DFT results

formula  symmetry  system  functional  remark  result  lab value
TiV3C4 (titanium vanadium carbide)  Pmm2, orthorhombic  -  r2SCAN  -  mean density of states in a window of roughly ±0.4 eV centred on E_F 0.552 states/eV per atom; maximum zone-centre phonon frequency ω_max of the modelled cell 714.1 1/cm  -
K4IBrCl2F4  Amm2, orthorhombic  -  r2SCAN  -  mean atomic volume 24.0 A^3/atom  -
ordered In0.5Ga0.5As0.25P0.5Sb0.25  P2, monoclinic  -1% (100) biaxial strain  PBEsol  -  strain energy per atom 1.449 meV atom⁻¹; average in-plane stress (tensile positive) -0.914 GPa  -
Zn2Cd4STe5  P3m1, trigonal  -  AM05  doubtful: the gap is so narrow that the bands may be inverted  m_e* 0.07 m0  -
BaPbLu4O8 (barium lead lutetium oxide)  Amm2, orthorhombic  -  HSE06  -  theoretical minimum vertical band gap 4.221 eV  -
GeSe2  P6_3mc, hexagonal  -3% (0001) biaxial strain  HISS  doubtful  theoretical band-gap energy 0.22 eV  unstrained GeSe2 (amorphous): optical gap = 2.2 eV (optical absorption)
TaTlLiKSe4  I222, orthorhombic  -  PBEsol  -  enthalpy of formation -0.85 eV/atom  -
ordered Ag2Si0.5Ge0.5Te3  Cm, monoclinic  -  r2SCAN  without LO-TO splitting  highest phonon wavenumber at q = 0 (without LO–TO splitting) 353 1/cm  -
KSnP (potassium tin phosphide)  R3m, rhombohedral  -  PBEsol  -  Debye temperature from elastic constants 246.9 K  -
V-W compound VW3  P4/mmm, tetragonal  -  RPA@r2SCAN  -  energy relative to the Fm-3m phase -6.98 meV atom⁻¹  -
beta-TiBr3  P63/mcm  at 3 GPa  r2SCAN+rVV10  doubtful: the k-mesh, or the interpolation on it, may be too coarse  total magnetic moment per atom 0.04 Bohr magnetons per atom  -
GaN (gallium nitride)  P4_2/mnm, tetragonal  -  PBEsol  without LO-TO splitting  highest phonon wavenumber at q = 0 (without LO–TO splitting) 729 1/cm  GaN (F-43m): highest zone-centre phonon = 552 cm⁻¹
K-Ag compound KAg2  Imma, orthorhombic  -  HSE06  -  theoretical band-gap energy 0.00 eV  -
Mn-Co-Ni compound Mn2CoNi9  P-3m1, trigonal  -  optB88-vdW  -  mean density of states in a window of roughly ±0.4 eV centred on E_F 1.151 states/eV per atom; spin polarization P close to the Fermi level -31.69 %; max. atomic spin moment m_s 3.283 μ_B  -
ordered Si0.5Ge0.125Sn0.375  Pmm2, orthorhombic  pressure: 0.5 GPa  PBEsol  -  lowest zone-center optical phonon frequency (negative if imaginary) 60.09 1/cm  -
AlGa5P4Sb2  Pmm2, orthorhombic  -  SCAN+rVV10  -  mean atomic volume 22.6 A^3/atom  -